Calculations on Al3InAs4 [P-43m] with r²SCAN yield a static dielectric constant ε0 of 11.2.
Calculations on MgB2GeO6 [R-3, no. 148] with B1WC yield a computed min. direct gap of 6.412 eV.
Calculations on Nb9FeRu2 [C2/m, no. 12] with HSE yield a N(E) within ~0.4 eV of EF of 0.467 states/eV per atom and a maximum zone-centre phonon frequency ω_max of the modelled cell of 270.6 cm-1.
Calculations on ScInN2 [Pmmn, no. 59] with GGA-PBEsol yield a lowest zone-center optical phonon frequency (negative if imaginary) of 112.6 cm-1, a direction-averaged optical dielectric constant of 9.285, an average lattice thermal conductivity at 300 K of 11.61 W/(m·K), an isotropic average of the lattice thermal conductivity tensor at 300 K in the absence of isotopic disorder of 11.62 W/(m·K) and a directionally averaged long-wavelength refractive index of 3.047.
With vdW-DF3-opt2, we obtain for AuPd [P3m1] an atomic volume of 16.2 Å3/atom.
Calculations on rhombohedral perovskite potassium metaniobate (ε_biax = +1% in the (11-20) plane) with r²SCAN yield an atomic volume of 13.2 Å3/atom. In the lab, unstrained KNbO3 (P4mm) shows a volume of 12.98 Å³/atom (diffraction).
Calculations on Mg3CdRh4Ge2 [Cm, no. 8] with PET-OMat-S (machine-learned potential) yield a heat of formation of -0.46 eV per atom.
With vdW-DF3-opt2, we obtain for rhombohedral LaAlO3 [R-3c] an atomic volume of 11.0 Å3/atom. In the lab, it shows a volume of 11.05 Å³/atom (diffraction).